A vanadium atom occupying a Mg lattice site in BiMg2O2(PO4) (Pnma) (4c position, (x, y, z) = (0.41, 0.25, 0.8)) was studied in r2SCAN with HSE06 band edges, where its (3+/2+) level relative to the valence band maximum equals 1.49 eV, its (3+/2+) level's depth below the conduction band minimum equals 3.60 eV, its (2+/1+) level relative to the valence band maximum equals 2.17 eV, its (2+/1+) level's depth below the conduction band minimum equals 2.91 eV, its (1+/0) level relative to the valence band maximum equals 3.35 eV and its (1+/0) level's depth below the conduction band minimum equals 1.73 eV.
The 197Au Mössbauer spectrum of AuCd3 (P63cm) was studied in r2SCAN meta-GGA, where its quadrupolar splitting for Au equals -0.78 mm/s, its electric field gradient (EFG) Vzz at gold nuclei equals -7.37 ×10²¹ V/m² and its ηQ(Au) equals 0.06.
Within HSE06+SOC, p-type transport in PbMgF6 (R-3) (remark: The holes are so heavy that they may hop rather than move in bands, which the calculation assumes) is found to have a maximum power factor divided by relaxation time at 300 K of 17 ×10¹⁰ W/(m K² s), a maximum power factor divided by relaxation time at 600 K of 14 ×10¹⁰ W/(m K² s) and a maximum power factor divided by relaxation time at 900 K of 13 ×10¹⁰ W/(m K² s).
NaAu(CN3S2)2·3H2O (P-1) was studied in r2SCAN+rVV10, where its abs(CQ) for Au equals 686 MHz and its highest-frequency Au NQR line equals 347 MHz.
Mg4RhPt2Au (R-3m) was studied in r2SCAN meta-GGA, where its electric field gradient (EFG) Vzz at platinum nuclei equals 0.66 ×10²¹ V/m², its ηQ(Pt) equals 0.00, its electric field gradient (EFG) Vzz at gold nuclei equals 2.28 ×10²¹ V/m² and its ηQ(Au) equals 0.00.
Within r2SCAN meta-GGA, Ti4CuAuN2 (P-6m2) is found to have an elastic stiffness C44 of 53.3 GPa.
Within r2SCAN+SOC, MnV2O6 (manganese metavanadate) (P-31m) is found to have an orbital moment μL of Mn for spins parallel to the c axis of -0.004 μB and a Mn orbital magnetic moment (spin quantization axis along [1 −1 0]) of -0.005 μB.
Li2AgIrF8 (Cmmm) was studied in r2SCAN meta-GGA, where its electric field gradient (EFG) Vzz at iridium nuclei equals -36.1 ×10²¹ V/m², its ηQ(Ir) equals 0.80, its abs(CQ) for Ir equals 711 MHz and its highest-frequency Ir NQR line equals 392 MHz.
SbSeI (Pnma) was studied in revTPSS, where its a-axis length equals 8.763 Å, its b-axis lattice constant equals 4.124 Å and its c equals 10.671 Å. As measured, SbSeI (Pnma) has a = 8.698, b = 4.127, c = 10.412 Å (structure determination, on the paper's own axes).
Mg3Au2Zn3 (Cmcm) was studied in r2SCAN meta-GGA, where its electric field gradient (EFG) Vzz at gold nuclei equals -15.1 ×10²¹ V/m², its ηQ(Au) equals 0.99, its abs(CQ) for Au equals 200 MHz and its highest-frequency Au NQR line equals 115 MHz.
BaNiRuAs2 (I-4m2) was studied in r2SCAN+SOC, where its orbital moment μL of Ni for spins parallel to the c axis equals 0.008 μB and its orbital moment μL of Ru for spins parallel to the c axis equals -0.019 μB.
197Au Mössbauer spectroscopy of Hf2AuGa3 (Cm) was studied in r2SCAN meta-GGA, where its quadrupolar splitting for Au equals 1.67 mm/s, its electric field gradient (EFG) Vzz at gold nuclei equals 15.2 ×10²¹ V/m² and its ηQ(Au) equals 0.45.
Within HSE06+SOC, holes in BiTeSe3 (P21/m) is found to have a maximum power factor divided by relaxation time at 300 K of 0.24 ×10¹⁰ W/(m K² s).
Within r2SCAN meta-GGA, Rh2PtCu (I-4m2) is found to have an electric field gradient (EFG) Vzz at platinum nuclei of 1.97 ×10²¹ V/m² and a ηQ(Pt) of 0.00.
The 193Ir Mössbauer spectrum of CaIrZnIn (C2/m) was studied in r2SCAN meta-GGA, where its quadrupolar splitting for Ir equals -0.84 mm/s, its electric field gradient (EFG) Vzz at iridium nuclei equals -5.36 ×10²¹ V/m² and its ηQ(Ir) equals 0.36.
Interstitial Rh in delafossite CuRhO2 (R-3m) was studied in r2SCAN with HSE06 band edges, where its (0/1-) level relative to the valence band maximum equals 1.65 eV and its (0/1-) level's depth below the conduction band minimum equals 0.60 eV.
A W atom occupying a Nb lattice site in Mg3Nb2O8 (Cmce) was studied in r2SCAN with HSE06 band edges, where its PL FWHM (300 K, hole capture, initial charge 0) equals 0.80 eV.
Within r2SCAN+SOC, p-type transport in W3Te2Se4 (P-6m2) (remark: The undoped crystal's own electrons and holes change the coefficient by 10 μV/K or more up to 10¹⁸ per cm³ at 600 K and up to 10¹⁹ at 900 K, and the second set's often at heavier doping and lower temperature too. Those values, of which some even have their sign reversed, hang on the gap, and on giving electrons and holes the same relaxation time. r2SCAN usually makes a gap too narrow. HSE06 gives these bands a gap of 0.77 eV) is found to have a maximum power factor per unit relaxation time (PF/τ) for Seebeck magnitudes ≥ 100 μV/K at 300 K of 2.4 ×10¹⁰ W/(m K² s) and a maximum power factor per unit relaxation time (PF/τ) for Seebeck magnitudes ≥ 100 μV/K at 600 K of 4.9 ×10¹⁰ W/(m K² s).
Within r2SCAN meta-GGA, TaNb2Mn3 (P4/mmm) is found to have an energy above the convex hull of 42 meV/atom.
MgCrRh2 (P4/mmm) was studied in r2SCAN+SOC, where its MAE per unit volume equals -0.28 MJ/m³ and its magnetocrystalline energy equals -0.10 meV per magnetic atom.
Within r2SCAN meta-GGA, Zr3TcHg2 (P4/mmm) is found to have an abs(CQ) for Hg of 88.6 MHz and a highest-frequency Hg NQR line of 44.5 MHz.
Fe3B amorphous alloy was studied in r2SCAN meta-GGA (remark: a learned potential made the glass), where its modulus of elasticity equals 171.216 GPa.
Within r2SCAN+SOC, VFe2Zn (P4/mmm) is found to have an orbital moment μL of Fe for spins parallel to the c axis of 0.055 μB and an orbital magnetic moment of iron with spins along the a axis of 0.069 μB.
Ca8IrPt2 (Cm) was studied in r2SCAN meta-GGA, where its electric field gradient (EFG) Vzz at iridium nuclei equals -6.44 ×10²¹ V/m², its ηQ(Ir) equals 0.97, its abs(CQ) for Ir equals 127 MHz, its highest-frequency Ir NQR line equals 72.7 MHz, its electric field gradient (EFG) Vzz at platinum nuclei equals -14.8 ×10²¹ V/m² and its ηQ(Pt) equals 0.29.